Calculated properties

DFT (PBE) gives ZnSe (zinc selenide) a volume of 23.6 Å³ per atom. As measured, it has a volume of 22.55 Å³/atom (diffraction).

DFT (LDA) predicts that antifluorite potassium sulfide has a volume of 30.9 Å³ per atom. When K2S (Fm-3m) is measured, the volume is 33.65 Å³/atom (diffraction).